PET-MAD-S 1.6+D3(BJ) (machine-learned potential) predicts that B2AlSb3 (space group I-4m2) has an average lattice thermal conductivity at room temperature of 57.71 W/(m K), a lattice contribution to the thermal conductivity normal to the c axis at room temperature of 66.04 W/(m K) and an average lattice thermal conductivity of the isotopically pure crystal at room temperature of 64.62 W/(m K).
DFT (LDA) gives B2 RuAl (space group Pm-3m) a DOS within ~0.4 eV of EF of 0.723 states/eV per atom.
SevenNet-l3i5 (machine-learned potential) gives CuRu3 (space group #123) (remark: without LO-TO splitting) a highest phonon wavenumber at q = 0 (without LO–TO splitting) of 276 cm⁻¹.
DFT (r2SCAN) predicts that Pd (space group Fm-3m) has a DOS within ~0.2 eV of EF of 2.044 states/eV per atom, a mean Fermi velocity ⟨vF⟩ of 2.925 10⁵ m/s, a G_VRH of 39.93 GPa, a Hill Young's modulus EH of 111.7 GPa, a C11 of 212.2 GPa and a C12 of 171.2 GPa. As measured, it has a shear modulus of 48.3 GPa, a Young's modulus of 123 GPa (polycrystal, conventional grain size), a C11 of 227.1 GPa (fcc, 298 K) and a C12 of 176.1 GPa (0 K, low-temperature limit).
WC gives rock-salt SrTe (space group #225) (pressurized to 1 GPa) a conduction-band effective mass of 0.32 m_0.
DFT-PBEsol predicts that rock-salt SnAs (under uniaxial strain of +1% in the [001] direction) has a resistivity–mean free path product in the basal plane of 9.329 10⁻¹⁶ Ω m², a ρ0λ along c of 9.177 10⁻¹⁶ Ω m², an energy difference ΔE with respect to the unstrained lattice of 1.065 meV atom⁻¹ and a uniaxial stress (+ tensile, − compressive) of 1.471 GPa.
DFT-PBEsol gives LaScO3 (space group #187) a C13 of 51.89 GPa, a C33 of 343.6 GPa, a C44 of 23.90 GPa, a ν (Hill average) of 0.355, a polycrystalline longitudinal sound velocity of 6.286 km s⁻¹ and a transverse elastic wave velocity in the polycrystal of 2.980 km s⁻¹.
DFT-PBEsol predicts that Cs3KF4 (space group #221) has a formation enthalpy of -2.65 eV per atom.
DFT-PBEsol predicts that MgO (space group #225) ((001) in-plane biaxial strain of -1.5%) has an average volume per atom of 9.2 Å³ per atom. In experiments on unstrained MgO (Fm-3m), the volume is 9.44 Å³/atom (diffraction).
HSE06@PBE gives SrGaGeH (space group #156) a theoretical Eg (direct) of 1.206 eV.
DFT-PBEsol gives LaCu2 (space group #191) (under uniaxial strain of +2.4% in the [0001] direction) a resistivity–mean free path product in the basal plane of 9.602 10⁻¹⁶ Ω m², a ρ0λ along c of 16.14 10⁻¹⁶ Ω m², an energy difference ΔE with respect to the unstrained lattice of 1.866 meV atom⁻¹ and a uniaxial stress (+ tensile, − compressive) of 1.104 GPa.
GW (G₀W₀@PBE) gives Ga2PSb (space group P-4m2) a theoretical Eg (direct) of 0.572 eV.
DFT-PBEsol predicts that Ba4SeO3 (space group #221) has a theoretical density of 5.522 g/cc, an avg. NN distance rNN of 2.940 Å, a unit cell dimension a of 5.881 Å, an average distance from O to its 6 nearest neighbors of 2.940 Å and an average distance from Se to its 6 nearest neighbors of 2.940 Å.
PBE+D3 gives rock-salt BaS ((001) in-plane biaxial strain of +0.5%) (remark: doubtful) a conduction-band effective mass of 0.41 m_0.
DFT-PBEsol predicts that double perovskite Cs2AgInBr6 has a G_VRH of 10.95 GPa, a Hill Young's modulus EH of 29.16 GPa, a C11 of 46.09 GPa, a C12 of 20.16 GPa, a C44 of 9.78 GPa and a ν (Hill average) of 0.331.
DFT-PBEsol gives ZB GaAs (pressurized to 1.5 GPa) a G_VRH of 43.79 GPa, a Hill Young's modulus EH of 110.4 GPa, a C11 of 117.0 GPa, a C12 of 56.84 GPa and a C44 of 56.33 GPa. Measurements on GaAs (F-43m) at ambient pressure find a shear modulus of 46.6 GPa, a Young's modulus of 116 GPa, a C12 of 56.6 GPa (298 K) and a C44 of 59.44 GPa (single crystal, 300 K). Measurements on GaAs (zincblende, F-43m) at ambient pressure find a C11 of 119 GPa (300 K, recommended value).
DFT-PBEsol predicts that rock-salt SnP (space group #225) has a DOS within ~0.2 eV of EF of 0.316 states/eV per atom, a mean Fermi velocity ⟨vF⟩ of 14.04 10⁵ m/s, a direction-averaged Drude plasma frequency of 8.916 eV and a ρ0λ averaged over transport directions of 8.856 10⁻¹⁶ Ω m².
DFT-PBEsol gives AlB2-type TiB2 (space group #191) an ab-plane electron-phonon resistivity at room temperature of 5.989 μΩ cm, a ρph(300 K) along c of 7.555 μΩ cm, an EPC constant λ of 0.113 and an electron MFP at room temperature of 41.30 nm. When it is measured, the resistivity is 6.7 μΩ cm (single crystal, 298 K, 16.5 and 90 deg from growth axis) and the resistivity is 6.5 μΩ cm (single crystal, along c, 293 K).
DFT (r2SCAN) predicts that α-Zr has a DOS within ~0.2 eV of EF of 0.845 states/eV per atom, a direction-averaged Drude plasma frequency of 4.045 eV, an intraband plasma energy for polarisation parallel to the basal plane of 3.918 eV, a c-axis unscreened plasma energy of 4.287 eV, a ρ0λ averaged over transport directions of 14.67 10⁻¹⁶ Ω m² and a resistivity–mean free path product in the basal plane of 16.74 10⁻¹⁶ Ω m².
DFT-PBEsol predicts that B3N2As (space group I-4m2) (+1.6% biaxial strain in the (001) plane, other dimensions held) has a theoretical energy band gap of 0.80 eV.
DFT (r2SCAN) predicts that MgHgSe2 (space group #156) has a theoretical density of 5.692 g/cc, an avg. NN distance rNN of 2.608 Å, a unit cell dimension a of 4.301 Å, a c-axis lattice parameter of 6.972 Å and a mean bond length between the Mg site and its 4 nearest neighbours of 2.588 Å.
DFT-PBEsol predicts that CsO3Br (space group R3m) has a B0 of 18 GPa.
TASK predicts that LiNCO (space group R3m) has a hole effective mass mh* harmonically averaged over directions of 2.318 m_0.
DFT (r2SCAN) gives Ag (space group #225) ((001) in-plane biaxial strain of +0.75%) (remark: doubtful: the k-mesh, or the interpolation on it, may be too coarse) an ab-plane electron-phonon resistivity at room temperature of 1.782 μΩ cm, a ρph(300 K) along c of 1.773 μΩ cm, an EPC constant λ of 0.140 and an electron MFP at room temperature of 49.38 nm. In the lab, unstrained Ag (Fm-3m) shows a resistivity of 1.59 μΩ cm (DC) and an electron–phonon coupling constant of 0.1 (point-contact (transport-like) lambda, free-electron model, point-contact spectroscopy). In the lab, unstrained Ag (cubic, Fm-3m) shows a resistivity of 1.59 μΩ cm (293 K).